Calculated properties

DFT-PBEsol gives OsK$_2$O$_2$F$_4$ in C2/m, No. 12 (remark: doubtful: two programs disagree under PBEsol) an energy of formation of -2.06 eV/atom.
MACE-MPA-0 (machine-learned potential) predicts that Mo$_8$W$_2$Nb in C2/m, No. 12 (+2.4% biaxial strain parallel to (001)) has an energy relative to the unstrained cell of 21.66 meV/atom and a mean in-plane stress, positive in tension of 8.825 GPa.
PET-OMAD-S (machine-learned potential) gives Al$_6$In$_2$Sb$_5$As$_3$ in P3m1, No. 156 an energy of formation of -0.16 eV/atom.
DFT-PBEsol predicts that HfSb in P2$_1$3, No. 198 has a volume of 21.5 Å³/atom.
PET-OMAD-S (machine-learned potential) predicts that Pt$_4$W in I4/m, No. 87 has a shear modulus (Hill average) of 105.9 GPa, a Young's modulus (Hill average) of 282.1 GPa, an elastic constant C11 of 399.3 GPa, an elastic constant C12 of 200.1 GPa, an elastic constant C13 of 233.9 GPa and an elastic constant C33 of 391.0 GPa.
r²SCAN+rVV10 predicts that TlI-type tin monosulfide (ε_[010] = +0.8%, uniaxial) (remark: doubtful: the k-points may have missed a band edge, or a crossing of bands) has a calculated smallest direct gap of 0.995 eV. Measurements on unstrained SnS (alpha-SnS, orthorhombic Pnma) find a smallest direct gap of 1.3 eV (single crystal, 300 K, spectroscopic ellipsometry).
LAK predicts that IrCoRuNb in F$\bar{4}$3m, No. 216 has a volume of 15.3 Å³/atom.
DFT-PBEsol predicts that Ce3GeN in Pm-3m has a density of 7.938 g/cm³, a mean distance to the nearest neighbour of 2.563 Å, a lattice constant a of 4.734 Å and a mean distance from the Ce site to its 2 nearest neighbours of 2.367 Å.
hybrid DFT (HSE06) predicts that Sc$_2$BeSiN$_4$ in I$\bar{4}$2m, No. 121 has a volume of 11.3 Å³/atom.
DFT-PBEsol predicts that Ga$_6$InAs$_3$Sb$_4$ in R3m, No. 160 (-3% biaxial strain parallel to (0001)) has a volume of 25.7 Å³/atom.
DFT (r2SCAN) gives W$_2$ZrNbC$_4$ in P2/m, No. 10 (lattice fixed to that of HfZrW$_2$C$_4$) a mean distance to the nearest neighbour of 2.222 Å and a mean distance from the Nb site to its 6 nearest neighbours of 2.274 Å.
DFT (r2SCAN) predicts that NiFe$_2$Mn in P4/mmm, No. 123 (+0.8% biaxial strain parallel to (001)) (remark: doubtful) has an energy relative to the unstrained cell of 0.562 meV/atom and a mean in-plane stress, positive in tension of 0.906 GPa.
PET-OMat-S (machine-learned potential) gives CdAlSbS in R3m a bulk modulus of 47 GPa.
rSCAN gives SbRhF$_6$ in R$\bar{3}$, No. 148 a calculated band gap of 1.75 eV.
DFT (r2SCAN) predicts that Al$_2$PtPdSc$_4$ in Pmm2, No. 25 has a density of 5.703 g/cm³, a mean distance to the nearest neighbour of 2.765 Å, a lattice constant a of 3.390 Å, a lattice constant b of 4.350 Å, a lattice constant c of 10.57 Å and a mean distance from the Sc site to its 7 nearest neighbours of 2.895 Å.
MACE-MPA-0 (machine-learned potential) predicts that Cu$_7$LaO$_{12}$ in Im$\bar{3}$, No. 204 has an energy of formation of -1.01 eV/atom.
DFT-PBEsol predicts that Sr4PdAg3 in R-3m has a density of states within about 0.2 eV of the Fermi level of 0.678 states/eV per atom, a shear modulus (Hill average) of 17.21 GPa, a Young's modulus (Hill average) of 44.66 GPa, an elastic constant C11 of 59.97 GPa, an elastic constant C12 of 25.91 GPa and an elastic constant C13 of 23.97 GPa.
DFT-PBEsol gives Ni$_2$ZrSc$_3$ in P4/mmm, No. 123 (lattice fixed to that of Sc$_3$ZrPd$_2$) a calculated band gap of 0.00 eV.
GW (G0W0 from r²SCAN) predicts that Rb$_2$TeO$_2$F$_4$ in I4/m, No. 87 (uniaxially strained by -2.25% along [100], zero transverse strain) has an onset of strong absorption (10 per μm) of 8.439 eV, a reflectance at 589 nm of 3.246 %, a refractive index at 589 nm of 1.440, an extinction coefficient at 589 nm of 0.000, a refractive index at 193 nm of 1.520 and an extinction coefficient at 193 nm of 0.000.
hybrid DFT (HSE06) gives Ba$_2$CN$_2$H$_2$ in P$\bar{3}$m1, No. 164 a calculated smallest direct gap of 4.290 eV, a shear modulus (Hill average) of 11.53 GPa, a Young's modulus (Hill average) of 31.53 GPa, an elastic constant C11 of 64.17 GPa, an elastic constant C12 of 25.00 GPa and an elastic constant C13 of 27.21 GPa.
PBEsol+D3 predicts that tetragonal CHN in I4mm, No. 107 (pressurized to 4 GPa) (remark: doubtful) has a hole mass (harmonic mean over directions) of 2.101 m_e.
DFT (r2SCAN) gives Al$_3$CuIr$_3$ in R3m, No. 160 a density of states within about 0.2 eV of the Fermi level of 0.589 states/eV per atom.
PBEsol+SOC predicts that Pt$_2$Pu$_2$Ge in P4/mbm, No. 127 (remark: not the ground state) has a density of states within about 0.2 eV of the Fermi level of 2.456 states/eV per atom, a largest spin moment on one atom of 4.485 μB and a largest orbital moment on one atom, in size of 2.491 μB.
rev-vdW-DF2 gives BaAs$_2$O$_4$ in R$\bar{3}$m, No. 166 a lowest optical phonon at the zone centre (negative if imaginary) of -63.89 cm⁻¹.